First-principles data

1. Fe3O2(O2)3 (space group R-3m): HSE06 largest atomic moment 3.92 μB, magnetisation 0.59 T, lead of parallel spins over the best other order -153 meV per magnetic atom
2. Na3Co2SbO6 (space group C2/m): HSE06 (remark: the magnetic order is undecided) largest atomic moment 2.64 μB, magnetisation 0.00 T [observed: ordered moment 1.79 μB (for Co, 1.5 K, neutron powder diffraction)]
3. NiVTe2 (space group P-3m1): r2SCAN+rVV10 largest atomic moment 2.37 μB, magnetisation 0.00 T, size of the spin polarisation at Fermi level 0.00 %
4. SnV2O6 (space group P42/mnm): r²SCAN largest atomic moment 0.83 μB, magnetisation 0.25 T, lead of parallel spins over the best other order 6 meV per magnetic atom
5. L12 TiZn3 (space group Pm-3m): r²SCAN largest atomic moment 0.71 μB, magnetisation 0.00 T, size of the spin polarisation at Fermi level 0.00 %, lead of parallel spins over the best other order -27 meV per magnetic atom
6. Nd2N (space group R-3m): r²SCAN (remark: 4f moments left out) largest atomic moment 0.07 μB, magnetisation 0.11 T, size of the spin polarisation at Fermi level 15 %
7. Hf3MnCo8 (space group R3m): r²SCAN largest atomic moment 3.78 μB, magnetisation 0.98 T, size of the spin polarisation at Fermi level 50 %, lead of parallel spins over the best other order 25 meV per magnetic atom
8. TiV6Cr (space group Pm-3): r²SCAN largest atomic moment 2.22 μB, magnetisation 0.01 T, size of the spin polarisation at Fermi level 5 %, lead of parallel spins over the best other order 97 meV per magnetic atom
9. TiVO3 (space group R3c): r²SCAN largest atomic moment 1.76 μB, magnetisation 0.00 T, lead of parallel spins over the best other order -116 meV per magnetic atom
10. ScTiSn (space group P4/nmm): r²SCAN largest atomic moment 0.81 μB, magnetisation 0.00 T, size of the spin polarisation at Fermi level 0.00 %, lead of parallel spins over the best other order -4 meV per magnetic atom
11. Y2MnCo2 (space group Immm): r²SCAN largest atomic moment 3.65 μB, magnetisation 0.00 T, size of the spin polarisation at Fermi level 0.00 %, lead of parallel spins over the best other order -23 meV per magnetic atom
12. gadolinium scandate (GdScO3) (space group Pnma): r²SCAN largest atomic moment 6.85 μB, magnetisation 0.00 T, lead of parallel spins over the best other order -2 meV per magnetic atom
13. orthorhombic gallium ferrite: r2SCAN+U largest atomic moment 3.88 μB, magnetisation 0.00 T, lead of parallel spins over the best other order -163 meV per magnetic atom [observed: ordered moment 3.9 μB (for Fe, Fe1 site), saturation moment per atom 0.09 μB (orthorhombic Pc2_1n, ceramic, 5 K, vibrating sample magnetometry)]
14. Mn5Fe4O12 (space group P-1): r2SCAN+U largest atomic moment 3.98 μB, magnetisation 0.15 T, lead of parallel spins over the best other order -130 meV per magnetic atom
15. Rb3Ag2F6 (space group C2/c): r²SCAN (remark: the magnetic order is undecided) largest atomic moment 0.56 μB, magnetisation 0.06 T, lead of parallel spins over the best other order 0.0 meV per magnetic atom
16. Zn2CoSiO5 (space group C2/m): r2SCAN+U largest atomic moment 2.61 μB, magnetisation 0.00 T, lead of parallel spins over the best other order -1.7 meV per magnetic atom